RbPbScF6 [Imma] was studied in r2SCAN, where its field gradient Vzz (Rb) equals 2.28 ×10²¹ V/m², its field gradient's asymmetry (Rb) equals 0.60, its quadrupole coupling size (Rb) equals 7.37 MHz, its highest NQR line (Rb) equals 3.90 MHz, its field gradient Vzz (Pb) equals -23.5 ×10²¹ V/m² and its field gradient's asymmetry (Pb) equals 0.84.
Within HSE06, layered double perovskite Cs4Bi2CdCl12 is found to have a calculated band gap with spin-orbit coupling of 3.41 eV. Experimentally, it has an optical gap of 3.33 eV (powder, diffuse reflectance).
Within r2SCAN, Mg2Pt2ZnSi [#72] is found to have a quadrupole coupling size (Zn) of 2.27 MHz, a highest NQR line (Zn) of 0.636 MHz, a field gradient Vzz (Si) of -2.49 ×10²¹ V/m² and a field gradient's asymmetry (Si) of 0.63.
Within r2SCAN+rVV10, La8SnSb3Te4 [#166] is found to have a shear modulus of 31.5 GPa, a Young's modulus of 79.8 GPa, a Poisson ratio of 0.27, a density of 6.33 g/cm³, a hydrostatic bulk modulus of 57.0 GPa and a universal anisotropy index of 2.1.